DFT results

With GGA-PBEsol, we obtain for TaNb10 (C2/m) (+1.5% biaxial strain in the (001) plane) a volume of 18 Å³/atom. With r²SCAN+D3(BJ), we obtain for Mo₂ZrS₈ (P3̄m1) a mean electron effective mass of 0.71 m_e. With vdW-DF-C09, we obtain for AlCrHf₄N₂ (P6̄m2) (remark: doubtful) a calculated band gap of 0.0 eV. Calculations on AlPd₇Ge₂ (I4/mmm) with PET-OMat-S (machine-learned potential) yield a shear modulus (Hill average) of 51.22 GPa, a Young's modulus (Hill average) of 137.7 GPa, an elastic constant C11 of 200.7 GPa, an elastic constant C12 of 123.7 GPa, an elastic constant C13 of 120.8 GPa and an elastic constant C33 of 198.6 GPa. Calculations on Sn₂InNi₂ (P3m1) with DFT-LDA yield a calculated band gap of 0.0 eV. Calculations on L12 TiCo3 (Pm-3m) (+2.4% uniaxial strain along [111]) with GGA-PBEsol (remark: doubtful) yield a net magnetic moment of 0.7 μB/atom. With r²SCAN, we obtain for Al₃GaIn₃P₇ (R3m) (+1% biaxial strain parallel to (0001)) a volume of 23 Å³/atom. With r²SCAN, we obtain for Zn₂K₃F₇ (I4/mmm) an onset of strong absorption (10 per μm) of 7.002 eV, a reflectance at 589 nm of 3.598 %, a refractive index at 589 nm of 1.468, an extinction coefficient at 589 nm of 0.000, a refractive index at 193 nm of 1.676 and an extinction coefficient at 193 nm of 0.013. Calculations on IrCo2NiGa4 (R-3m) with GGA-PBEsol yield a volume of 12 Å³/atom. Calculations on Ni₄CoY₂Si₃ (P4̄m2) (+2% [100] uniaxial strain) with SOGGA yield a density of states within about 0.2 eV of the Fermi level of 0.814 states/eV per atom, a spin polarisation near the Fermi level of -20.52 %, a largest spin moment on one atom of 1.545 μB, an energy relative to the unstrained cell of 2.850 meV/atom and a uniaxial stress, positive in tension of 3.319 GPa. Calculations on a two-dimensional structure of diantimony trisulfide (Sb₂S₃) (uniaxially strained by -0.8% along a shortest lattice vector) with r²SCAN yield a lattice constant a of 3.776 Å, a lattice constant b of 11.43 Å, a mean distance to the nearest neighbour of 2.484 Å, a height between the outermost atoms of 4.777 Å, a shortest distance from S to its first shell of neighbours of 2.425 Å and a longest distance from S to its first shell of neighbours of 2.656 Å. Calculations on PbZn3SSe3 (Pmm2) with MN12-SX yield a calculated band gap of 1.3 eV. As measured, unstrained Nb2O5 (H, P2/m) has a highest zone-centre phonon of 995 cm⁻¹ (298 K). Calculations on N-diniobium pentoxide (+1.5% biaxial strain parallel to (100)) with GGA-PBEsol (remark: without LO-TO splitting) yield a highest zone-center phonon frequency of 990 cm-1. With r²SCAN, we obtain for Cd₃PCl₃ (Pm) a mean distance from the P site to its 4 nearest neighbours of 2.462 Å. With HSE, we obtain for NbZrSe₂Te₂ (P3̄m1) (remark: doubtful: it includes the strain energy of another functional's geometry) a formation energy of -0.9 eV/atom. Calculations on SnGe₆Se₃Te₄ (R3m) with HSE yield a calculated band gap of 0.4 eV. With r²SCAN, we obtain for calcium dioxide (CaO₂) (Pna2₁) a volume of 13 Å³/atom. Calculations on PdMn₂Cr (Fm3̄m) with r²SCAN yield a formation energy of 0.1 eV/atom. With vdW-DF2, we obtain for NiMnBaP₂ (I4̄m2) (under +1.5% shear between [001] and [100]) a density of states within about 0.2 eV of the Fermi level of 0.660 states/eV per atom, an energy relative to the unstrained cell of 0.500 meV/atom and a shear stress of 0.533 GPa. Calculations on Ti5Fe4Rh (P4/mmm) with GGA-PBEsol yield a transverse speed of sound in a polycrystal of 3.342 km/s and an elastic Debye temperature of 476.5 K. With PET-OMat-S (machine-learned potential), we obtain for AuCuPS4 (I-4) (remark: without LO-TO splitting) a highest zone-center phonon frequency of 486 cm-1. With HSE, we obtain for RuCs₂Cl₅Br (I4mm) a net magnetic moment of 0.2 μB/atom. With MACE-MPA-0 (machine-learned potential), we obtain for Ag8Ni (I4/mmm) (+3% biaxial strain in the (001) plane) a volume of 17 Å³/atom. With GGA-PBEsol, we obtain for Li₆TiY₂ (P6/mmm) a volume of 22 Å³/atom. Calculations on Zn₂CsI₅ (C2) with GAM yield an elastic Debye temperature of 84.58 K. In experiments on unstrained Ba2OTe (P4/nmm), the volume is 31.49 Å³/atom (200 K, diffraction). Calculations on Ba₂OTe (P4/nmm) (-3% biaxial strain parallel to (001)) with GGA-PBEsol yield a volume of 30 Å³/atom. With PET-OMat-S (machine-learned potential), we obtain for TiMo₅Nb₆ (Immm) a volume of 17 Å³/atom. Calculations on Y₂OS₂ (P4/nmm) with HSE06+D3(BJ) yield a formation energy of -2.9 eV/atom. Calculations on CuMn₄V₅ (P4/mmm) with SOGGA yield a density of states within about 0.2 eV of the Fermi level of 0.565 states/eV per atom. Calculations on LiNaBi2Te4 (P2/m) with PET-MAD-S 1.6 (machine-learned potential) yield a formation energy of -0.6 eV/atom. With TPSSh, we obtain for HfAg₂Rb₂S₄ (C222) a calculated band gap of 2.6 eV. Calculations on Co6Cu2FeNi (Amm2) (on the lattice of Co6Pd2FeNi) with GAM yield a density of states within about 0.2 eV of the Fermi level of 0.955 states/eV per atom, a spin polarisation near the Fermi level of -69.27 % and a largest spin moment on one atom of 2.887 μB.